[DFT (PBEsol)] moissanite-6H (carborundum), N dopant on a C site (site 3 of 3), 16.7% N: unit-cell edge length a = 3.075 Å, length of lattice vector c = 14.95 Å, doped-site bond distance d_avg, averaged over the 4 nearest neighbours = 1.872 Å, volumetric strain based on volume per atom = -1.449 %
[PBE+D3(BJ)] Sn3Si [P-4m2], neutral Li interstitial, 32-atom cell, Sn-rich (remark: doubtful: it includes the strain energy of another functional's geometry): energy of formation = -0.52 eV
[PW91] SiGe [Imm2], As dopant on a Ge site (site 1 of 5), 20% As: calculated HOMO-LUMO energy gap ΔEHL = 0.000 eV
[DFT (PBEsol)] Ta2ZrC3 [P-3m1], N dopant on a C site (site 2 of 4), 1 in 18: substitution energy = -1.65 eV
[PET-OMat-S (machine-learned potential)] HfGe2 (hafnium digermanide) [Cmcm], (001) facet, 3.8 Å film: surface energy = 1.17 J m⁻²
[PET-OMat-S (machine-learned potential)] WHfN2 [P-6m2]: elastic stiffness constant C44 = 171.5 GPa, Voigt-Reuss-Hill Poisson ratio ν_VRH = 0.243, polycrystalline P-wave velocity = 6.171 km/s, transverse acoustic velocity vT in polycrystalline form = 3.595 km/s, ΘD (elastic) = 533.6 K
[HSE06@PBE] hexagonal cadmium(II) telluride, (10-10) facet, 16.2 Å film: ionization potential = 5.72 eV [measured: CdTe (F-43m): ionisation energy = 5.8 eV]
[DFT (PBE)] CdBe3S2Te2 [R3m], (11-20) facet, 3.9 Å film: E_vac − E_CBM = 3.29 eV
[PET-OMat-S (machine-learned potential)] PbCdNa2 [F-43m]: V/N = 26.5 A^3/atom [measured: volume = 25.22 Å³/atom (diffraction)]
[DFT (PBEsol)] In3NAsSb [P3m1], (11-20) facet, 4.2 Å film: E_vac − E_CBM = 3.93 eV
[DFT (PBE)] Nb2S5 [C2], (100) facet, 7.8 Å film: surface energy = 0.01 J m⁻²
[DFT (PBEsol)] Ti7C2N5 [C2/m]: density of states N(E) averaged over approximately EF ± 0.4 eV = 0.346 states/eV per atom
[DFT (PBE)] WNb3 [Fm-3m], (110) facet, 9.2 Å film: density of states N(E) averaged over approximately EF ± 0.2 eV = 1.083 states/eV per atom
[PBE+D3] Sb4S3Se3 [P2/m], atomically thin sheet, 1 layer: E_vac − E_CBM = 4.95 eV
[PBE+D3(BJ)] BiSb3S2Te4 [Cm], neutral S antisite on the Te site (site 3 of 4), 30-atom cell, from the pure elements: energy of formation = -0.28 eV
[r2SCAN meta-GGA] SnSi3 [R3m]: E_form = 0.14 eV atom⁻¹